First-principles data

ScInO₂ (space group P6₃/mmc, No. 194) | HSE (remark: without LO-TO splitting) | highest-frequency Γ mode without LO–TO splitting 600 cm⁻¹
Li₃GaP₂O₈ (space group C2/m, No. 12) | GGA-PBEsol | bulk modulus B 102 GPa
MgZr3N (space group Pmmm), -3.6% biaxial strain in the (100) plane, other dimensions held | HISS | computed band-gap energy 0.0 eV
CeCuOS (space group P4/nmm, No. 129) | GGA-PBEsol | theoretical density 6.816 g/cm³ | average nearest-neighbour interatomic distance 2.338 Å | lattice parameter a 3.838 Å | unit cell dimension c 8.326 Å | average S-site bond length (4 nearest neighbors) 2.373 Å; vs expt.: a = 3.923, c = 8.348 Å (diffraction)
BaZnO₂ (space group Cmcm, No. 63) | optB88-vdW | E_form -2.4 eV per atom
Sr₂AuP (space group Fm-3m, No. 225) | GGA-PBEsol (remark: doubtful) | low-frequency dielectric constant 42
NaIn₂I₂Cl (space group C2/c, No. 15) | PET-OMat-S (machine-learned potential) | cell volume per atom 36 Å³ per atom
Mg₃SSeTe (space group Cm, No. 8) | r²SCAN | low-frequency dielectric constant 7
SnPbSi (space group Imm2) | LDA | lowest optical phonon frequency at Γ (imaginary shown as negative) 26.43 cm⁻¹
WTiMo₂Te₈ (space group Pmm2, No. 25) | rVV10 (remark: without LO-TO splitting) | highest-frequency Γ mode without LO–TO splitting 265 cm⁻¹
ordered SnSe₀.₅S₀.₅ (space group I4₁/amd, No. 141) | GGA-PBEsol | lowest optical phonon frequency at Γ (imaginary shown as negative) -38.73 cm⁻¹
Pd5CdP (space group P4/mmm) | HSE | E_form -0.6 eV per atom